PbMn2SeTe2 in Imm2 by LDA → magnetic moment per atom 1.7 μB per atom
hafnium zirconium titanium oxide (Hf2ZrTiO8) in Pm, (001) in-plane biaxial strain of -2.4% by GGA-PBEsol → volume per atom 11 Å3/atom
iridium platinum nickel silicide (Ir2PtNiSi4) in Pm by GGA-PBE → volume per atom 14 Å3/atom
ordered NbAs0.25P0.75 in C2, (001) in-plane biaxial strain of +1.5% by GGA-PBE → volume per atom 17 Å3/atom
Li6MgCl8 Suzuki phase by PET-MAD-S 1.6 (machine-learned potential) → lowest zone-center optical phonon frequency (negative if imaginary) 111.5 cm^-1
heptascandium decachloride in C2/m, -1.5% equibiaxial strain in (001), other strain components zero by GGA-PBEsol → mean NN distance 2.497 Å, shortest Sc nearest-neighbour distance 2.417 Å, largest Sc–ligand distance in the first coordination shell 2.656 Å
CaFCl in P63/mmc by r²SCAN → volume per atom 18 Å3/atom [observed: CaFCl (P4/nmm): volume = 17.23 Å³/atom (diffraction)]
manganese silicon nitride in Pna2_1, (010) in-plane biaxial strain of -1% by GGA-PBEsol → me* 3.69 m₀
MgInGaSnN4 in Pm by PET-OMat-S (machine-learned potential) → E_f -0.3 eV per atom
FePdB2 in Amm2 by GGA-PBE → DOS within ~0.2 eV of EF 0.393 states/eV per atom, mean magnitude of the group velocity on the Fermi surface 3.631 10⁵ m/s, near-EF spin polarization -14.16 %, highest spin moment of any atom 1.527 μB
tantalum niobium oxide (TaNbO5) in Pmm2, +1.8% shear deformation between [010] and [100] by PET-MAD-S 1.6+D3(BJ) (machine-learned potential) → strain energy per atom 0.244 meV atom⁻¹, stress in shear 0.326 GPa
ordered AlP0.75As0.25 in Cm, (001) in-plane biaxial strain of +3.6% by GGA-PBE → static εr 11
InGaNSb in R3m, (10-10) in-plane biaxial strain of +0.8% by SevenNet-l3i5 (machine-learned potential) → strain energy per atom 0.636 meV atom⁻¹, mean in-plane stress σ∥ (positive = tensile) 0.552 GPa
Pb2Ti2P3Cl3 in P-6m2 by MACE-MPA-0 (machine-learned potential) → E_f -0.6 eV per atom
GaAlS3 in Cm by PBE+D3 (remark: doubtful) → mh* (harmonic average over directions) 1.082 m₀
intermetallic Ti2PtCu in P4mm by MACE-MPA-0 (machine-learned potential) → E_f -0.5 eV per atom
Ruddlesden-Popper Sr2TiO4 in I4/mmm, at 2 GPa by RPBE → computed band-gap energy 2.1 eV [observed: Sr2TiO4 (I4/mmm) at ambient pressure: band gap = 3.25 eV (powder, photoelectrochemical photocurrent spectrum)]
yttrium indium gallium oxide (Y2InGaO6) in P-6m2 by GW (G0W0 from PBEsol) → computed minimum direct energy gap 4.207 eV
InNbS3, sheet by PBEsol+SOC (remark: doubtful) → work function φ 4.3 eV
intermetallic W2Ag in Fmmm by PET-OMAD-S (machine-learned potential) → E_f 0.4 eV per atom
hafnium platinum sulfide (HfPtS4) in P2/m, (100) in-plane biaxial strain of +2.4% by HSE → computed minimum direct energy gap 1.838 eV
L12 TiPd3 in Pm-3m by GGA-PBEsol → DOS within ~0.2 eV of EF 0.574 states/eV per atom, mean magnitude of the group velocity on the Fermi surface 2.062 10⁵ m/s, G_Hill 100.5 GPa, Young's modulus (Voigt–Reuss–Hill average) 259.7 GPa, C11 302.5 GPa, C12 161.4 GPa
ordered Mo0.5W0.5O3 in P4mm, +1.5% [100] uniaxial strain by HSE06@PBE → computed band-gap energy 1.8 eV
barium titanium tin oxide (Ba2TiSnO6) in Pmm2, uniaxial ε_[001] = +1.6%, ε⊥ = 0 by r²SCAN (remark: doubtful) → mh* (harmonic average over directions) 1.184 m₀
stannic oxide in P4_2/nmc by r²SCAN → volume per atom 11 Å3/atom [observed: SnO2 (P42/mnm): volume = 11.92 Å³/atom (diffraction)]
V6OsGe in Pm-3, +3% uniaxial strain along [110], other dimensions held by MACE-MPA-0 (machine-learned potential) → strain energy per atom 10.97 meV atom⁻¹, axial stress under uniaxial loading (tensile positive) 8.555 GPa
intermetallic Ni3Ag3Sn2 in P-4m2 by r²SCAN → computed band-gap energy 0.0 eV
ordered Ge0.625Si0.375 in P3m1, +3.6% [1-100] uniaxial strain by PET-MAD-S 1.6 (machine-learned potential) → strain energy per atom 10.09 meV atom⁻¹, axial stress under uniaxial loading (tensile positive) 4.181 GPa
SrBa2F6 in P-3m1, +2.25% shear strain between [0001] and [11-20] by GGA-PBEsol → mean NN distance 2.554 Å, shortest F nearest-neighbour distance 2.464 Å, largest F–ligand distance in the first coordination shell 3.099 Å
aluminum carbide (AlC) in P6_3/mmc by PW91 → DOS within ~0.2 eV of EF 0.489 states/eV per atom, mean magnitude of the group velocity on the Fermi surface 4.812 10⁵ m/s
Ga2Al2GeO8 in C2/m, on the lattice of Ga2Al2SiO8 by GGA-PBEsol → computed band-gap energy 3.5 eV
strontium mercury hydride (Sr2HgH6) in I4/mmm by r²SCAN → E_f -0.3 eV per atom